## LiBaScS3 [Cmcm]
DD-r2SCANH with spin-orbit coupling results
calculated band gap Eg: 2.9 eV

## CaV4O9 [P4/n]
Boltzmann equation in r2SCAN+U results
wave-like tunneling fraction of the lattice thermal conductivity at 300 K from the Boltzmann transport equation with r2SCAN+U: 5.54 %
average phonon linewidth-to-frequency ratio at 300 K from the Boltzmann transport equation with r2SCAN+U: 1.12 %

## CdGeAsP [I2_12_12_1]
r2SCAN meta-GGA results
average volume per atom: 24 A^3/atom

## CuIn5Te8 [C2]
HSE06 hybrid DFT results
calculated band gap Eg: 1.0 eV
experiment: CuIn5Te8 (alloy, I-42m): band gap 0.94 eV (UV-vis absorption)

## La3Pd4Ge4 [Immm], (105) surface
r2SCAN meta-GGA results
surface energy: 1.1 J/m²

## CuHgInTe3 [Cm]
r2SCAN meta-GGA results
G-modulus: 18 GPa
Young's modulus E: 49 GPa

## Ca2Rh3P [R-3m]
r2SCAN meta-GGA results
ρ(300 K) for 8 nm × 8 nm wire (r2SCAN, SOC-corrected where applicable): 46.2 uOhm cm
Drude momentum relaxation time of electrons at 300 K in r2SCAN, with any spin-orbit coupling correction included: 7.8 fs
Ziman resistivity ρe-ph at T = 77 K: 5.99 uOhm cm
r2SCAN plasma energy including any spin-orbit correction: 4.14 eV
temperature coefficient of the phonon-limited resistivity at 300 K (r2SCAN, with any spin-orbit correction): 0.360 % per K
maximum-to-minimum directional resistivity ratio from r2SCAN with any spin-orbit coupling correction: 1.09

## Sr4ZrN4 [P-1]
perturbation theory (r2SCAN) results
high-frequency dielectric constant used as input to AMSET: 5.7

## sodium gallate [Pna2_1]
HSE06 with independent particles, at long wavelengths results
long-wavelength birefringence in the independent-particle approximation with HSE06 bands: 0.006
zero-frequency refractive index n(0) from HSE06 bands in the IPA: 1.63

## Ag2CdZn3Ga2S8 [P1], temperature: 300, mass of: Ag, mass: 197.0
Boltzmann equation in the hybrid HSE06, with Ag's mass set to 197 results
direction-averaged lattice thermal conductivity κ_lat at 300 K from the HSE06 phonon BTE with one element's atomic mass altered: 2.81 W/mK
mean lattice thermal conductivity κl at 300 K from HSE06 Boltzmann transport, with all elements monoisotopic and one assigned a different mass: 2.83 W/mK
HSE06-BTE average phonon linewidth normalized by frequency at 300 K with mass substitution on one element: 1.69 %
off-diagonal share of the phonon thermal conductivity at 300 K in an HSE06 BTE calculation with the mass of one atomic species changed: 3.92 %
Γ_4ph/Γ_total of heat-carrying modes (300 K, BTE, HSE06, modified mass for one element): 16.4 %
Λ50% of κL accumulation (300 K, BTE, HSE06, one element's mass changed): 200.6 nm

## Ba4Ag4Si2Te9 [Pbam]
r2SCAN+rVV10 results
average volume per atom: 32 A^3/atom

## RbGe3As3 [Pnma]
r2SCAN+rVV10 results
magnetization M: 0.0 μB per atom

## half-Heusler MgPtSb
r2SCAN, for the best-conducting or the mean polarisation results
Epl of the lowest plasmon mode (best-conducting or average polarization): 2.15 eV

## niobium pentoxide [Pmmn]
r2SCAN meta-GGA results
formation energy: -2.9 eV per atom
experiment: Nb2O5 (phase not stated): formation enthalpy -2.868 eV/atom (298 K)

## Fe2TiO5 [Cmcm], (011) surface
r2SCAN+U results
remark: may be polar
surface energy: 1.2 J/m²

## CaGeO3 perovskite [Pnma]
r2SCAN meta-GGA results
average volume per atom: 10 A^3/atom
experiment: volume 10.32 Å³/atom (diffraction)